## SO2 (P212121), +4.5% shear strain between [001] and [010]
rVV10 results
remark: without LO-TO splitting
highest optical phonon frequency at Γ: 1237 cm-1
expt.: unstrained SO2 (Aea2): highest zone-centre phonon 1322 cm⁻¹ (infrared absorption)

## ordered NaIn₀.₅Ga₀.₅Te₂ (I4̄)
r²SCAN results
remark: without LO-TO splitting
highest optical phonon frequency at Γ: 205 cm-1

## ottemannite Sn₂S₃, under biaxial strain of -1.5% in the (001) plane, other dimensions fixed
r²SCAN+rVV10 results
remark: without LO-TO splitting
highest optical phonon frequency at Γ: 329 cm-1

## Zr2InAs (R3m)
GGA-PBEsol results
remark: without LO-TO splitting
highest optical phonon frequency at Γ: 280 cm-1

## ScRhAu2 (P4/mmm), +3% uniaxial strain along [110]
GGA-PBEsol results
remark: without LO-TO splitting
highest optical phonon frequency at Γ: 229 cm-1

## Rb₂KP (Fm3̄m)
PET-OMat-S+D3(BJ) (machine-learned potential) results
remark: without LO-TO splitting
highest optical phonon frequency at Γ: 132 cm-1

## La2TaNb3Au4 (C222), on the lattice of La2TaNb3Ir4
GGA-PBEsol results
remark: without LO-TO splitting
highest optical phonon frequency at Γ: 253 cm-1

## HfScN (P3m1)
GGA-PBEsol results
remark: without LO-TO splitting
highest optical phonon frequency at Γ: 514 cm-1

## ordered Fe₃Sn₀.₅Ge₀.₅ (P4/mmm), using the Fe₆GaGe cell parameters
GGA-PBEsol results
remark: without LO-TO splitting
highest optical phonon frequency at Γ: 311 cm-1

## VMgCl₆ (R3̄), using the MgCrCl₆ cell parameters
GGA-PBEsol results
remark: without LO-TO splitting
highest optical phonon frequency at Γ: 339 cm-1

## α-Si3N4 (P31c), +1.5% biaxial strain in the (11-20) plane
r²SCAN results
remark: without LO-TO splitting
highest optical phonon frequency at Γ: 1016 cm-1
expt.: unstrained Si3N4 (P31c): highest zone-centre phonon 1034 cm⁻¹ (powder, Raman spectroscopy at room temperature)

## HfSeTe (P3m1), P = 4.5 GPa
rVV10 results
remark: without LO-TO splitting
highest optical phonon frequency at Γ: 205 cm-1

## Pd₂Ca (Imma)
PET-OMat-S (machine-learned potential) results
remark: without LO-TO splitting
highest optical phonon frequency at Γ: 203 cm-1

## Ruddlesden-Popper MnSr₂O₄
GGA-PBEsol results
remark: not the ground state; without LO-TO splitting
highest optical phonon frequency at Γ: 540 cm-1

## In₅N₂As₃ (R3m), P = 3 GPa
PET-OMat-S (machine-learned potential) results
remark: without LO-TO splitting
highest optical phonon frequency at Γ: 505 cm-1

## In2AlAs2Sb (P3m1), on the lattice of In2AlP2Sb
r²SCAN results
remark: without LO-TO splitting
highest optical phonon frequency at Γ: 341 cm-1

## AuCd-type IrMo, -3% [001] uniaxial strain, lateral dimensions fixed
MACE-MPA-0 (machine-learned potential) results
remark: without LO-TO splitting
highest optical phonon frequency at Γ: 220 cm-1

## Hf2PSe2 (R-3m)
BEEF-vdW results
remark: without LO-TO splitting
highest optical phonon frequency at Γ: 365 cm-1

## YC (Cmcm), on the lattice of YB
HSE results
remark: without LO-TO splitting
highest optical phonon frequency at Γ: 486 cm-1

## Ni4NbV3 (I4/mmm)
r²SCAN results
remark: without LO-TO splitting
highest optical phonon frequency at Γ: 333 cm-1

## Al₂PAsO₈ (Cmmm), +2.4% [001]/[100] shear strain
HSE results
remark: without LO-TO splitting
highest optical phonon frequency at Γ: 913 cm-1

## CoYSi (P4/nmm)
PET-OMat-S (machine-learned potential) results
remark: without LO-TO splitting
highest optical phonon frequency at Γ: 359 cm-1

## NaCl-type InP, uniaxially strained by -0.75% along [111]
PET-OMat-S (machine-learned potential) results
remark: without LO-TO splitting
highest optical phonon frequency at Γ: 135 cm-1
expt.: unstrained InP (zinc blende, F-43m): highest zone-centre phonon 302 cm⁻¹ (confocal micro-Raman)

## Ru₃WTa (Cmcm)
HSE results
remark: without LO-TO splitting
highest optical phonon frequency at Γ: 274 cm-1

## Al₂InBAs₄ (R3m)
GFN1-xTB (tight binding) results
remark: without LO-TO splitting
highest optical phonon frequency at Γ: 598 cm-1

## ordered MgPbS₁.₅Se₀.₅ (R3m)
HSE results
remark: without LO-TO splitting
highest optical phonon frequency at Γ: 335 cm-1

## TiMgF₆ (C2/m)
PET-MAD-S 1.6 (machine-learned potential) results
remark: without LO-TO splitting
highest optical phonon frequency at Γ: 649 cm-1

## Ir₂Si (Fm3̄m)
LDA results
remark: without LO-TO splitting
highest optical phonon frequency at Γ: 396 cm-1

## Lu₂AsBi (R3̄m), using the La₂AsBi cell parameters
r²SCAN results
remark: without LO-TO splitting
highest optical phonon frequency at Γ: 114 cm-1

## CuLa₂C (Immm)
MACE-MPA-0 (machine-learned potential) results
remark: without LO-TO splitting
highest optical phonon frequency at Γ: 636 cm-1

## RbMgAuSe2 (Cmme)
GGA-PBEsol results
remark: without LO-TO splitting
highest optical phonon frequency at Γ: 326 cm-1

## In4Ga2P3As3 (P3m1)
PET-OMat-S (machine-learned potential) results
remark: without LO-TO splitting
highest optical phonon frequency at Γ: 339 cm-1